Simulation summary

ZnCd₂S₃ (Cmc2₁, no. 36); PBE0 (remark: doubtful: it includes the strain energy of another functional's geometry); ΔH_mix relative to CdS (P63mc) and ZnS (P63mc): 4.273 meV atom⁻¹
TaW₂MoSi₈ (P2/m, no. 10), neutral B interstitial, 24-atom supercell; r²SCAN; largest displacement magnitude among host-lattice atoms: 0.261 angstrom
zinc-blende cadmium telluride (F-43m, no. 216), In replacing Cd, 1 in every 16 substituted; SevenNet-l3i5 (machine-learned potential); ΔE_sub: 0.26 eV
NaCl-type chromium monotelluride; PBE; D(E) averaged from about 0.4 eV below to about 0.4 eV above E_F: 0.467 states/eV per atom; spin polarization near E_F: 88.01 %; maximum atom-resolved spin moment: 3.728 Bohr magnetons; vs experimental value: CrTe (NiAs type, P63/mmc): ordered moment = 2.45 μB (for Cr)
CsCrS2 (R-3m), (11-20) surface, 7.3 Å film; PBEsol; γ_surf: 0.41 J m⁻²
Co (Fm-3m); PBE; D(E) averaged from about 0.4 eV below to about 0.4 eV above E_F: 1.095 states/eV per atom; spin polarization near E_F: -71.94 %; maximum atom-resolved spin moment: 1.741 Bohr magnetons; vs experimental value: Co (cubic close-packed (fcc), nanocrystalline, Fm-3m): ordered moment = 1.8 μB (film, 21.6 nm, for Co, 300 K, SQUID magnetometry)
LiSbSn₂O₆ (R3, no. 146), neutral Li-on-Sn antisite (site 1 of 2), 30-atom supercell; PBE; average outward displacement of the defect's nearest neighbors: 0.199 angstrom; largest displacement magnitude among host-lattice atoms: 0.844 angstrom
AlOCl (aluminum oxychloride) (Pmmn, no. 59), nanosheet, 3 monolayers; LDA; calculated bandgap: 5.83 eV
L12-ordered Fe₃Pt, (111) facet, t_film = 8.5 Å; PBEsol; electron work function: 5.03 eV
AlInO₃ (P6₃/mmc, no. 194), (10-10) facet, t_film = 11.3 Å; optB88-vdW; E_vac − E_VBM: 5.91 eV
AgSb₂AlSe₅ (P3m1, no. 156); rev-vdW-DF2; formation energy per atom: -0.35 eV/atom
1T-hafnium disulfide; PET-OMAD-S+D3(BJ) (machine-learned potential); cell volume per atom: 20.3 A^3/atom
Cd₅S₂SeTe₂ (Cm, no. 8), neutral Li interstitial, 30-atom supercell; PBEsol0; calculated largest eigenvalue gap in the neighborhood of the Fermi level: 0.644 eV; calculated E_gap (HOMO-LUMO): 0.000 eV
PbCdSSe (R3m), (11-20) surface, 6.1 Å film; vdW-DF-cx; E_vac − E_VBM: 5.12 eV
NbMoSe₂S₂ (P-6m2, no. 187), Bi replacing S, doped with 25% bismuth; PBE+D3(BJ); a-axis lattice constant: 3.302 angstrom; lattice parameter c: 12.67 angstrom; average distance from the dopant site to its 3 nearest neighbors: 2.990 angstrom; ΔV_atom/V_atom: 4.083 %
ordered Ga₀.₈Al₀.₂N (I-4, no. 82); PET-MAD-S 1.6 (machine-learned potential); bulk modulus K: 193 GPa
FePO3 (R3m); PBEsol; calculated largest eigenvalue gap in the neighborhood of the Fermi level: 0.891 eV; calculated E_gap (HOMO-LUMO): 0.891 eV
ordered Ge₁.₅Si₁.₅N₄ (P-6, no. 174); HSE06@PBE; calculated largest eigenvalue gap in the neighborhood of the Fermi level: 4.772 eV; calculated E_gap (HOMO-LUMO): 4.772 eV
2H-SnS2 (P-3m1), under -1.6% of biaxial strain in the (0001) plane; PBE+D3(BJ); calculated largest eigenvalue gap in the neighborhood of the Fermi level: 1.377 eV; calculated E_gap (HOMO-LUMO): 1.377 eV; vs experimental value: SnS2 (P-3m1): band gap = 2.22 eV (single crystal, n-type, grown by chlorine vapor transport)
O3-NaTiO2 (R-3m), (11-20) surface, 7.5 Å film; PBE; average nearest-neighbor distance ⟨d_NN⟩: 2.056 angstrom; film thickness measured between the outermost atomic centers: 6.544 angstrom; shortest interatomic contact: 1.906 angstrom
GdYSb2 (R-3m); PBE; a-axis lattice constant: 4.412 angstrom; lattice parameter c: 21.61 angstrom
rutile SnO2 (P42/mnm), F substituting for O, under +3% of biaxial strain in the (001) plane, 25% F; PBE; a-axis lattice constant: 4.965 angstrom; lattice parameter c: 3.401 angstrom; average distance from the dopant site to its 3 nearest neighbors: 2.269 angstrom; ΔV_atom/V_atom: 6.664 %
BVS₄ (I-4, no. 82); PBE (remark: doubtful: it includes the strain energy of another functional's geometry); formation energy per atom: -0.41 eV/atom
HfNbW2O8 (Pmmm); PBE; D(E) averaged from about 0.4 eV below to about 0.4 eV above E_F: 0.489 states/eV per atom
Bi₄Sb₄S₆TeSe₅ (Pm, no. 6); rev-vdW-DF2; cell volume per atom: 27.1 A^3/atom
ordered NbAl₀.₅Ga₂.₅ (Cmmm, no. 65); PBE; formation energy per atom: -0.31 eV/atom
zircon-type lutetium phosphate; HSE06@PBE; calculated largest eigenvalue gap in the neighborhood of the Fermi level: 7.995 eV; calculated E_gap (HOMO-LUMO): 7.995 eV; vs experimental value: band gap = 8.27 eV (approximate value)
SnHgSe₂ (Cm, no. 8); PBE+D3(BJ); cell volume per atom: 26.3 A^3/atom
GeSiO4 (C2); PBE (remark: doubtful: it includes the strain energy of another functional's geometry); formation energy per atom: -2.12 eV/atom
SnSi3C4 (P-43m); PBE; ε(0): 11.6
ordered W₀.₅Mo₀.₅ (Cmme, no. 67); PBE+rVV10L; D(E) averaged from about 0.2 eV below to about 0.2 eV above E_F: 0.543 states/eV per atom; mean carrier speed at the Fermi energy: 7.415 10⁵ m/s
BiSbTe₃ (Cm, no. 8), nanosheet, 1 monolayer; PBEsol+D3; conduction band minimum below the vacuum level: 4.13 eV